First-principles data

1. Pd3Al in P4/mbm, neutral palladium vacancy (VPd) (site 2 of 3), 32-atom supercell: HSE06 electronic density of states near the Fermi level (within about 0.4 eV) 0.366 states/eV per atom
2. Al8C3N4 in R-3m, aluminum-site lithium (LiAl) (next to 1 C and 3 N), on 1 of 24 sublattice sites: optPBE-vdW electronic density of states near the Fermi level (within about 0.4 eV) 0.145 states/eV per atom
3. alpha-Ga2O3 in R-3c, oxygen-site bromine (BrO), on 1 of 24 sublattice sites: PBEsol substitutional energy 6.58 eV
4. PdNiF2 in R-3m: r2SCAN-L electronic density of states near the Fermi level (within about 0.2 eV) 0.778 states/eV per atom, mean Fermi speed 1.885 10⁵ m/s, spin polarization around the Fermi energy -14.16 %, maximum site-projected spin moment 1.508 μ_B
5. γ-brass Ag9In4, neutral silver vacancy (VAg) (site 5 of 6), Ag-rich limit, 52-atom supercell: HSE06 (remark: doubtful: it includes the strain energy of another functional's geometry) defect formation energy 0.55 eV
6. MgV2O4 in I4_1/amd: r2SCAN+D3(BJ)-ATM maximum site-projected spin moment 1.553 μ_B; vs experiment: ordered moment 0.7 μB (for V, neutron diffraction)
7. La2Zn3Al6 in P31m, lanthanum-site zirconium (ZrLa), on 1 of 6 sublattice sites: r2SCAN electronic density of states near the Fermi level (within about 0.4 eV) 0.252 states/eV per atom
8. TiNb2C (10-10) in P6_3/mmc, d_slab = 13.3 Å: r2SCAN mean nearest-neighbour (NN) spacing 2.317 angstrom, film thickness (nucleus to nucleus) 11.88 angstrom, minimum nearest-neighbour distance 2.118 angstrom
9. BaSiP2O8 in C2/m: PBEsol theoretical largest gap near E_F 5.521 eV, theoretical HOMO-LUMO gap 5.521 eV
10. WTiC2 (10-10) in P31m, d_slab = 5.9 Å: HISS (remark: doubtful: it includes the strain energy of another functional's geometry) surface formation energy 2.43 J/m2
11. anti-ReO3-type Na3N: PBEsol electronic density of states near the Fermi level (within about 0.4 eV) 0.654 states/eV per atom
12. In3Ga4P4As3 in R3m, neutral indium-on-arsenic antisite defect (InAs) (next to 1 Ga and 3 In), 42-atom supercell: PBEsol (remark: doubtful: it relaxed to a cell whose proportions differ from the given one's by over 8%) theoretical HOMO-LUMO gap 0.000 eV